First-principles data

crystal; symmetry; system; measured; method; remark; highest phonon wavenumber at q = 0 (without LO–TO splitting) [1/cm]
Li2ReCl6; R-3; -; -; HSE06+D3(BJ); without LO-TO splitting; 355
Si5Sn; I-4m2; -; -; WC; without LO-TO splitting; 483
RbLiCdTe2; I-4m2; -; -; PBEsol; without LO-TO splitting; 280
GaIn3Sb4; I-42m; -; -; r²SCAN; without LO-TO splitting; 203
Ge3SiTa2; Cm; -; -; PBEsol; without LO-TO splitting; 294
rutile GeO2; P42/mnm; +3.6% shear strain between [001] and [100]; unstrained GeO2 (rutile-type, P42/mnm): highest zone-centre phonon = 873 cm⁻¹ (300 K, micro-Raman spectroscopy); rigid-ion Morse (force field); without LO-TO splitting; 977
K3LiO2; Ibam; -; -; r²SCAN; without LO-TO splitting; 602
Cd2Mg3S6Zn; P1; -; -; PBEsol; without LO-TO splitting; 357
stannite CuInMn2Se4; -; -2.25% biaxial strain parallel to (001); -; B3LYP; without LO-TO splitting; 215
silver hexafluorotantalate (AgTaF6); R-3m; -; -; r²SCAN; without LO-TO splitting; 697
As2Ga6P3Sb; P-4m2; -; -; PET-MAD-S 1.6 (machine-learned potential); without LO-TO splitting; 361
F6NiSc; R-3; -; -; PBEsol; "doubtful; without LO-TO splitting"; 611
La2Ni2GeAs; P-6m2; -; -; SevenNet-l3i5 (machine-learned potential); without LO-TO splitting; 190
CdHgS2; P3m1; +1.2% biaxial strain parallel to (0001); -; PBEsol; without LO-TO splitting; 285
1T-zirconium(IV) sulfide; -; -; highest zone-centre phonon = 334 cm⁻¹ (1T trigonal, 300 K, micro-Raman spectroscopy); rVV10; without LO-TO splitting; 311
diantimony trioxide (Sb2O3); P31c; -; Sb2O3 (Pccn): highest zone-centre phonon = 683.3 cm⁻¹ (powder, Raman); PBEsol; without LO-TO splitting; 587
K2CaPbBr6; R3; -; -; r²SCAN; without LO-TO splitting; 181
Pb4SSe2Te; R3m; -; -; r²SCAN; without LO-TO splitting; 233
As2SSe2; R-3m; +3% biaxial strain in the (0001) plane; -; vdW-DF-cx; without LO-TO splitting; 243
HfRu3Ti2; P4/mmm; -; -; PBEsol; without LO-TO splitting; 351
hcp Ni; P63/mmc; -; -; CHGNet 0.3.0 (machine-learned potential); without LO-TO splitting; 290
CdHg4S3Se2; I4mm; -; -; r²SCAN; without LO-TO splitting; 244
CsRbTe; F-43m; -; -; HSE06; without LO-TO splitting; 74
O2SbSc2; I4/mmm; -; -; MACE-MPA-0 (machine-learned potential); without LO-TO splitting; 574
As3In5P2; Imm2; -; -; PBEsol; without LO-TO splitting; 318
Al2GeMgN4; I-42m; -; -; PET-OMat-S (machine-learned potential); without LO-TO splitting; 697
Ir2PtTi3; P4/mmm; -; -; HSE06; without LO-TO splitting; 313
rhombohedral Bi2Te3; R-3m; +3% uniaxial strain along [11-20], other dimensions held; unstrained Bi2Te3 (rhombohedral, R-3m): highest zone-centre phonon = 133 cm⁻¹ (300 K, Raman); r²SCAN+D3(BJ); without LO-TO splitting; 141
zinc blende gallium antimonide; -; -2% biaxial strain parallel to (001); unstrained GaSb (zinc blende, F-43m): highest zone-centre phonon = 225.6 cm⁻¹ (Raman scattering); PET-OMat-S (machine-learned potential); without LO-TO splitting; 218
Sc4Au3In; R-3m; at 4.5 GPa; -; r²SCAN; without LO-TO splitting; 235
AgNNi3; Pm-3m; -; -; HSE06; without LO-TO splitting; 540
AlB2-type ZrB2; P6/mmm; -; -; r²SCAN; without LO-TO splitting; 769